Simulation summary

Task: estimate the r2SCAN result for K3GaTe3 (space group P21/c).
Answer: net moment 0.00 μB per atom

Task: estimate the HSE06 result for Tl6WO12 (space group R-3).
Answer: net moment 0.00 μB per atom

Task: estimate the r2SCAN result for Zr2TlIn (space group P4/mmm).
Answer: net moment 0.00 μB per atom

Task: estimate the r2SCAN+U result for clinopyroxene MgGeO3 (space group C2/c).
Answer: net moment 0.00 μB per atom

Task: estimate the r2SCAN+rVV10 result for sulvanite copper niobium selenide (space group P-43m).
Answer: net moment 0.00 μB per atom

Q: What does r2SCAN give for Er4UC4 (space group C2/m) (remark: 4f moments left out)?
A: The net moment is 0.00 μB per atom.

Task: estimate the r2SCAN+rVV10 result for Ag2BeSnS4 (space group I-42m).
Answer: net moment 0.00 μB per atom

Task: estimate the r2SCAN result for Cu7S4 (space group Pnma).
Answer: net moment 0.00 μB per atom

Task: estimate the r2SCAN+rVV10 result for RhPd3Bi8 (space group P2/m).
Answer: net moment 0.00 μB per atom

Q: What does HSE06 give for YAg3Se3 (space group P-31m)?
A: The net moment is 0.00 μB per atom.

Q: What does r2SCAN+U give for Cu6Mn9O20 (space group P-1) (remark: the magnetic order is undecided)?
A: The net moment is 0.83 μB per atom.

Q: What does r2SCAN+rVV10 give for InTaSe2 (space group P-6m2)?
A: The net moment is 0.00 μB per atom.

Task: estimate the r2SCAN+rVV10 result for LaRhTeO6 (space group P312).
Answer: net moment 0.00 μB per atom

Q: What does r2SCAN+U+rVV10 give for spiroffite-type Co2Te3O8?
A: The net moment is 0.00 μB per atom.

Q: What does r2SCAN+rVV10 give for CdZn4S5 (space group R3m)?
A: The net moment is 0.00 μB per atom.

Task: estimate the r2SCAN result for Sc4Ni3Ga (space group Im-3m).
Answer: net moment 0.00 μB per atom

Q: What does PBEsol give for SrZnBi2 (space group I4/mmm)?
A: The net moment is 0.00 μB per atom.

Task: estimate the r2SCAN result for Ba6ZrO8 (space group Fm-3m).
Answer: net moment 0.00 μB per atom

Q: What does r2SCAN+rVV10 give for Li2Sn2Se3 (space group R-3m)?
A: The net moment is 0.00 μB per atom.

Task: estimate the r2SCAN+U result for NaGdCu6O8 (space group Pm-3).
Answer: net moment 0.00 μB per atom

Q: What does r2SCAN give for Ho3OsO7 (space group C2221) (remark: 4f moments left out)?
A: The net moment is 0.00 μB per atom.

Q: What does r2SCAN give for Mn3Co4Si (space group R-3m)?
A: The net moment is 1.62 μB per atom.

Task: estimate the r2SCAN result for Ag2MnSiSe4 (space group Pmn21).
Answer: net moment 0.00 μB per atom

Q: What does r2SCAN give for NbMoB (space group Cmcm)?
A: The net moment is 0.00 μB per atom.

Task: estimate the r2SCAN+U result for Mg5VO6 (space group C2/m).
Answer: net moment 0.00 μB per atom

Task: estimate the r2SCAN result for Ca3AlAs3 (space group Pnma).
Answer: net moment 0.00 μB per atom

Task: estimate the r2SCAN result for spinel MnSc2Se4.
Answer: net moment 0.00 μB per atom
As measured, MnSc2Se4 (Fd-3m) has a saturation moment per atom of 0.6786 μB (single crystal, in a saturating field, 0.5 K, pulsed-field magnetization to 23 T).

Q: What does r2SCAN give for sillenite Bi12GaO20?
A: The net moment is 0.00 μB per atom.

Task: estimate the PBEsol result for Ni (space group Fm-3m).
Answer: net moment 0.63 μB per atom
Experiment gives Ni (Fm-3m) a saturation moment per atom of 0.61 μB (fcc, 0 K).

Task: estimate the r2SCAN result for TmSc2Bi (space group P4/mmm) (remark: 4f moments left out).
Answer: net moment 0.77 μB per atom

Task: estimate the r2SCAN result for copper (space group Fm-3m).
Answer: net moment 0.00 μB per atom

Q: What does r2SCAN give for Ba6HfO8 (space group Fm-3m)?
A: The net moment is 0.00 μB per atom.